1. hexagonal LaBr3 (P63/m), +2.4% biaxial strain in the (0001) plane, other dimensions held: PBEsol (remark: without LO-TO splitting) highest zone-center phonon frequency 148 cm⁻¹
2. rutile SnO2 (P42/mnm), +3.6% biaxial strain in the (001) plane: PBEsol strain normal to the (001) plane -2.189 %
3. LuBiSc2O6 (R32): MACE-MPA-0 (machine-learned potential) lowest optical phonon at the zone centre (negative if imaginary) -163.6 cm⁻¹
4. ordered InGa0.5Al0.5Se3 (Cm): PBEsol density 5.500 g/cm³, mean distance to the nearest neighbour 2.519 Å, lattice constant a 16.37 Å, lattice constant b 3.950 Å, lattice constant c 7.619 Å, β of the conventional cell 101.2 °
5. B20 cobalt monosilicide (P2_13), (001) biaxial strain, ε = +0.5%: PET-OMat-S (machine-learned potential) (remark: without LO-TO splitting) highest zone-center phonon frequency 424 cm⁻¹ [experimental value: unstrained CoSi (P213): highest zone-centre phonon = 420 cm⁻¹ (single crystal, infrared reflectivity)]
6. GaAs (gallium(III) arsenide), same cell size and shape as GaP: PBE Poisson's ratio (Hill average) 0.317, longitudinal speed of sound in a polycrystal 5.377 km/s, transverse speed of sound in a polycrystal 2.784 km/s, elastic Debye temperature 337.1 K [experimental value: unstrained GaAs (F-43m): longitudinal speed of sound = 5.09 km/s (298 K), transverse speed of sound = 3.35 km/s (300 K); unstrained GaAs (sphalerite, F-43m): Poisson's ratio = 0.29; unstrained GaAs (zincblende, F-43m): Debye temperature = 344 K (300 K)]
7. Zr2Si2SO7 (Cm): PBE formation energy -2.71 eV per atom
8. L12 Pt3Ga, under uniaxial strain of +1.5% in the [111] direction, other dimensions fixed: PET-OMat-S (machine-learned potential) energy relative to the unstrained cell 3.251 meV/atom, uniaxial stress, positive in tension 4.399 GPa
9. PbSnO3 (lead metastannate) (Pm-3m), P = 10 GPa: GW (G0W0 from PBE) theoretical band gap 3.57 eV [experimental value: PbSnO3 (Fd-3m) at ambient pressure: band gap = 2.8 eV (powder, UV-vis diffuse reflectance)]
10. ScIn3O6 (Cm): HSE06 theoretical band gap 3.30 eV
11. VMoS2Se2 (P3m1), +1.5% biaxial strain in the (0001) plane: PBE+D3(BJ) theoretical band gap 0.00 eV
12. LiSbBr4, 2D sheet: HSE06 ionization potential 7.09 eV
13. TaNb2Si3C6 (P3m1): PBE density of states within about 0.4 eV of the Fermi level 0.278 states/eV per atom
14. antiperovskite Ca3SbN, -2% [110] uniaxial strain: PBE volume 23.0 Å³ per atom [experimental value: unstrained Ca3SbN (Pm-3m): volume = 22.87 Å³/atom (diffraction)]
15. ordered Sc0.625In0.375N (Pmm2), +0.8% [010] uniaxial strain: PBE volume 12.1 Å³ per atom
16. ordered PbS0.5Se0.5, 2D sheet, biaxial in-plane strain ε = +1%: PBEsol (remark: doubtful) mean electron effective mass 0.14 electron masses